First-principles data

PBE gives CoPdSi2 (#4) (+3% biaxial strain in the (100) plane, other dimensions held) an electronic DOS in a window of about ±0.2 eV centered on the Fermi energy of 0.462 states/eV per atom, an energy relative to the unstrained structure of 25.59 meV/atom and a mean in-plane stress (negative in compression) of 9.639 GPa.
LDA gives TaMoN2 (#187) (at 2 GPa) an electronic DOS in a window of about ±0.2 eV centered on the Fermi energy of 0.398 states/eV per atom.
HSE06@PBE predicts that Cs2Pt3S2Se2 (#42) (-1.5% uniaxial strain along [100]) has a calculated band gap of 2.42 eV.
PBE+U predicts that Mn5InO7 (#194) has a maximum site-projected spin moment of 4.570 Bohr magnetons.
r2SCAN predicts that ordered Hf1.5Ti1.5C2 (#156) (at 4 GPa) has a lattice parameter along the a axis of 3.163 Å, a c-axis lattice parameter of 15.59 Å, a volumetric mass density of 8.941 g/cc, a mean NN distance of 2.151 Å, a shortest Hf–X distance (X in the first shell) of 2.180 Å and a d_max from Hf to its first coordination shell of 2.312 Å.
LDA gives zinc blende WC a formation energy per atom of 0.52 eV per atom. As measured, WC (α, P-6m2) has a formation enthalpy of -9.67 kcal/mol, or -0.21 eV/atom (298.15 K).
PBE predicts that rock-salt TaC (Fm-3m) has a volumetric mass density of 14.30 g/cc, a mean NN distance of 2.237 Å, a lattice parameter along the a axis of 4.475 Å and a mean distance d_avg of the 6 nearest atoms from the Ta site of 2.237 Å. Measurements on it find a density of 14.5 g/cm³ (fcc) and a = 4.455 Å (cubic).
LDA predicts that NbAs (#109) has a V/N of 16.8 Å³/atom. In the lab, it shows a volume of 17.39 Å³/atom (diffraction).
PBEsol+D3 predicts that Ga3AlPAs3 (#8) (+2.4% biaxial strain in the (010) plane, other dimensions held) has a directionally averaged hole effective mass (harmonic mean) of 0.116 m₀.
r2SCAN gives ScAgSTe (#25) a lattice parameter along the a axis of 4.298 Å, a b-axis lattice constant of 4.842 Å, a c-axis lattice parameter of 4.507 Å, a volumetric mass density of 5.532 g/cc and a mean NN distance of 2.576 Å.
PET-OMAD-S (machine-learned potential) gives YScInN3 (#107) (-2% biaxial strain in the (100) plane) an energy relative to the unstrained structure of 12.19 meV/atom and a mean in-plane stress (negative in compression) of -7.812 GPa.
SCAN predicts that ordered MgS0.75Te0.25 (#6) has a directionally averaged hole effective mass (harmonic mean) of 0.676 m₀.
r2SCAN predicts that Ni2Ge (#194) (at 1.5 GPa) has a V/N of 11.4 Å³/atom.
PBE+U predicts that SrEu2Rh8B6 (Fmmm) has a lattice parameter along the a axis of 5.595 Å, a b-axis lattice constant of 10.01 Å and a c-axis lattice parameter of 17.13 Å.
HSE06 gives a 2D sheet of Mg2SiSe6S (+0.75% biaxial strain in its plane) (remark: doubtful: the cells may differ in a second way, such as a distortion that only some of them made, so their differences needn't come from the stated change) a calculated minimum vertical band gap of 1.934 eV.
PBEsol gives CuSnF6 (#2) a V/N of 13.6 Å³/atom. In experiments on it, the volume is 13.44 Å³/atom (diffraction).
SevenNet-0 (machine-learned potential) predicts that B2 CoFe (Pm-3m) has a V/N of 11.5 Å³/atom. In the lab, it shows a volume of 11.66 Å³/atom (diffraction).
PBE+D3(BJ) gives Sb2Sr2CdFe2O8 (I4/mmm) a total magnetic moment per atom of 0.36 Bohr magnetons per atom.
LDA predicts that Sr2TaSnO6 (#123) has a volumetric mass density of 7.157 g/cc, a mean NN distance of 2.169 Å, a lattice parameter along the a axis of 5.737 Å, a c-axis lattice parameter of 4.024 Å and a mean distance d_avg of the 6 nearest atoms from the Ta site of 1.996 Å.
SCAN predicts that SnGeSi (#25) has an electronic DOS in a window of about ±0.4 eV centered on the Fermi energy of 0.081 states/eV per atom.
r2SCAN gives Pt3Al4 (C2/m) an electronic DOS in a window of about ±0.2 eV centered on the Fermi energy of 0.199 states/eV per atom.
SevenNet-0 (machine-learned potential) gives α-MnSO4 (+2.4% uniaxial strain along [010], other dimensions held) an energy relative to the unstrained structure of 1.634 meV/atom and a uniaxial stress σ (positive in tension) of 1.825 GPa.
r2SCAN gives TlLuTe2 (R-3m) (on the lattice of TlSbTe2) a calculated band gap of 0.93 eV.
MACE-MPA-0 (machine-learned potential) gives Ga2AlSbAs2 (#6) a lowest q = 0 optical phonon frequency ν_opt (minus sign if imaginary) of 47.49 cm^-1.
PET-OMAD-S (machine-learned potential) predicts that L12-ordered Au3Cu (+1% uniaxial strain along [001]) (remark: without LO-TO splitting) has a maximum zone-center phonon frequency (no LO-TO splitting) of 164 cm^-1.
CHGNet 0.3.0 (machine-learned potential) gives La2FeAlO6 (#123) (at 10 GPa) a V/N of 11.1 Å³/atom.
PBE+U predicts that K3NiF6 (#2) has a total magnetic moment per atom of 0.30 Bohr magnetons per atom.
LDA gives ZnTiO2Cl2 (Pmm2) (remark: doubtful: it includes the strain energy of another functional's geometry) a formation energy per atom of -2.20 eV per atom.
MACE-MPA-0 (machine-learned potential) gives a sheet of In4Te2SeS (-1.5% uniaxial strain along a shortest lattice vector) an energy relative to the unstrained structure of 1.030 meV/atom and a σ2D (uniaxial, tensile positive) of -0.585 N/m.
RPBE gives ordered AlP0.5Sb0.5 (#160) (at 1 GPa) (remark: without LO-TO splitting) a maximum zone-center phonon frequency (no LO-TO splitting) of 406 cm^-1.
SCAN gives YCoO3 (#161) a calculated minimum vertical band gap of 1.345 eV.
PBEsol predicts that TaNbCN (#8) has a lattice parameter along the a axis of 7.676 Å, a b-axis lattice constant of 2.976 Å, a c-axis lattice parameter of 5.154 Å, a volumetric mass density of 11.39 g/cc, a mean NN distance of 2.213 Å and a β angle of the conventional unit cell of 132.1 deg.